With HSE06, we obtain for tetragonal Fe₁₃Ir₃ (P4/mmm) a formation energy of -0.22 eV/atom.
Calculations on Hf₂AlC MAX phase with LDA yield a near-Fermi-level density of states (DOS, window half-width ≈ 0.2 eV) of 0.310 states/eV per atom.
With PBEsol, we obtain for the (100) surface of RuSnSe (P21/c) (11.8 Å film) an E_surf of 0.90 J/m².
With PBE0, we obtain for a substitutional platinum impurity at the copper site (Pt_{Cu}) in tetragonal CuPN₂ (I-42d) (1 in 8) a calculated ε(lowest unoccupied) − ε(highest occupied) of 2.294 eV, a net spin magnetization integrated over the cell of 1 μ_B and a maximum local spin moment of 0.579 μ_B.
Calculations on a neutral vanadium-on-selenium antisite in a sheet of vanadium diselenide (VSe₂) (36-atom cell) with LDA (remark: doubtful: the moment doesn't fit the electron count, so bands are partly filled on this k-mesh) yield a net spin magnetization integrated over the cell of 4.439 μ_B and a maximum local spin moment of 0.689 μ_B.
With LDA, we obtain for Au2SnBi2 (P21/m) a near-Fermi-level density of states (DOS, window half-width ≈ 0.2 eV) of 0.385 states/eV per atom.
With r2SCAN, we obtain for a substitutional hafnium impurity at the tin site (Hf_{Sn}) in rock-salt tin monoselenide (Fm-3m) (12.5% Hf) a mean dopant-site bond length (CN = 6) of 2.712 Å and a relative change in volume per atom of 3.764 %.
Calculations on the (110) surface of TaMoNiAl (F-43m) (4.3 Å film) with LDA yield a vacuum work function of 4.38 eV.
Calculations on the tetragonal Y₂MnAsO₈(100) surface (I-4m2) (10.6 Å film) with PBEsol yield an EA of 5.14 eV.
Calculations on the hexagonal ordered Hf₀.₅Ti₀.₅Pd₂Al(11-20) surface (P-6m2) (10.6 Å film) with rev-vdW-DF2 (remark: doubtful: it includes the strain energy of another functional's geometry) yield an E_surf of 1.94 J/m².
With r2SCAN, we obtain for orthorhombic Sc₈AsPS₄ (Amm2) a V/N of 19.1 Å3/atom.
With PBEsol+DMFT, we obtain for a substitutional oxygen impurity at the sulfur site (O_{S}) in orthorhombic cobalt sulfarsenide (CoAsS) (Pmn2₁) (1 in 8) a largest local d moment surviving at long times in the paramagnet of 0.053 μ_B and a largest equal-time local magnetic moment of any d shell of 1.346 μ_B.
With HSEsol, we obtain for a freestanding sheet of ordered GaTe₀.₅S₀.₅ (remark: doubtful) an EA of 3.59 eV.
Calculations on monoclinic Al₂Ga₂Se₃S₂ (Cm) with PBEsol yield a near-Fermi-level density of states (DOS, window half-width ≈ 0.4 eV) of 0.208 states/eV per atom and an Al₄Se₃S₂–Ga₄Se₃S₂ mixing energy (C2/m endmembers as reference) of -32.89 meV per atom.
Calculations on S substituting for Se in Cs2Li2ZrSe4 (C222) (1 in 16) with PET-OMat-S+D3(BJ) (machine-learned potential) yield a substitution energy of -0.40 eV.
Calculations on a substitutional titanium impurity at the hafnium site (Ti_{Hf}) in a sheet of hafnium disulfide (HfS₂) (25% Ti) with WC yield an ionization potential of 6.19 eV.
Calculations on a neutral carbon-on-gold antisite (C_{Au}) in hexagonal Ta₄AuC₂P (P-6m2) (32-atom cell) with r2SCAN yield a near-Fermi-level density of states (DOS, window half-width ≈ 0.4 eV) of 0.323 states/eV per atom.
Calculations on rhombohedral Hf₂Ti₅N₇ (R-3m) with HSE06 yield a near-Fermi-level density of states (DOS, window half-width ≈ 0.4 eV) of 0.313 states/eV per atom.
Calculations on a substitutional niobium impurity at the tungsten site (Nb_{W}) in cubic Ra₂ScWO₆ (Fm-3m) (1 in 4) with BEEF-vdW yield a near-Fermi-level density of states (DOS, window half-width ≈ 0.4 eV) of 0.259 states/eV per atom.
With r2SCAN, we obtain for the neutral gold self-interstitial (Auᵢ) in orthorhombic Au₆Ag₅Cu (Immm) (36-atom cell) a near-Fermi-level density of states (DOS, window half-width ≈ 0.4 eV) of 0.265 states/eV per atom.
With HSE12s, we obtain for the cubic VIr₃(311) surface (Pm-3m) (6.9 Å film) (remark: doubtful: it includes the strain energy of another functional's geometry) an E_surf of 3.67 J/m².
With PET-OMat-S (machine-learned potential), we obtain for tetragonal CaPt₂Ga₂ (I4/mmm) a min. optical phonon freq. at Γ (imag. as negative) of 82.48 cm^-1.
With B3LYP, we obtain for wurtzite indium arsenide a calculated largest energy gap near the Fermi level of 0.730 eV and a calculated ε(lowest unoccupied) − ε(highest occupied) of 0.730 eV. In the lab, InAs (wurtzite, P63mc) shows a band gap of 0.48 eV (nanostructure, 10 K, polarized photocurrent spectroscopy).
With B1WC, we obtain for tetragonal ordered In₀.₄Ga₀.₆N (I-4m2) a calculated largest energy gap near the Fermi level of 1.549 eV and a calculated ε(lowest unoccupied) − ε(highest occupied) of 1.549 eV. Experiment gives In0.4Ga0.6N (alloy, P63mc) a band gap of 2.05 eV (film, optical transmission).
Calculations on the (11-20) surface of CsInVCl6 (P312) (13.0 Å film) with HISS (remark: not the ground state) yield an ionization potential of 6.67 eV.
With r2SCAN, we obtain for a substitutional cobalt impurity at the osmium site (Co_{Os}) in alpha-osmium tetraphosphide (1 in 6) a substitution energy of 0.83 eV.
Calculations on monoclinic NbCr₂Mn₃Ru₆ (C2/m) with BEEF-vdW yield a net magnetization of 1.16 μB/atom.
With mBEEF, we obtain for the hexagonal Pt₂Te(0001) surface (P6₃/mmc) (4.3 Å film) a vacuum work function of 5.12 eV.
With HSE06, we obtain for tetragonal Ba₃InS₄Cl (I4/mcm) an a of 8.406 Å and a c lattice constant of 14.46 Å. Experimentally, it has a = 8.361, c = 14.381 Å (296 K, diffraction).
Calculations on the rhombohedral IrCo₂Pt(11-20) surface (R-3m) (5.3 Å film) with PBEsol+SOC (remark: doubtful: it includes the strain energy of another functional's geometry) yield an E_surf of 2.67 J/m².
Calculations on tetragonal Ba₂LiAg₃In₃Ge (P-4m2) with PET-OMat-S (machine-learned potential) (remark: doubtful: it relaxed to a cell whose proportions differ from the given one's by over 8%) yield a maximum zone-centre vibrational frequency of the computational cell of 294.7 cm^-1 and a Ba₂LiAg₃In₄–Ba₂LiAg₃Ge₄ mixing energy (P-4m2 endmembers as reference) of 21.07 meV per atom.
With PBEsol, we obtain for a substitutional tungsten impurity at the platinum site (W_{Pt}) (site 1 of 2) in tetragonal Pt₃Al (I4/mcm) (1 in 24) a near-Fermi-level density of states (DOS, window half-width ≈ 0.4 eV) of 0.537 states/eV per atom.